DFT results

| formula | symmetry | case | experiment | theory | remark | result |
|---|---|---|---|---|---|---|
| ZrSSe | - | two-dimensional crystal | - | GGA-PBEsol | doubtful | ionization potential 6.46 eV |
| hexagonal ZrW2 intermetallic | P6_3/mmc, #194 | - | ZrW2 (Fd-3m): volume 18.40 Å³/atom (diffraction) | r2SCAN+SOC | - | volume 18.5 Å³ per atom |
| tetragonal beryllium zinc telluride BeZn4Te5 | I-4, #82 | - | - | r²SCAN | - | formation energy -0.54 eV per atom |
| Cd5OSe4 | I-4m2 | - | - | GGA-PBEsol | - | lowest optical phonon at the zone centre (negative if imaginary) 23.52 cm⁻¹ |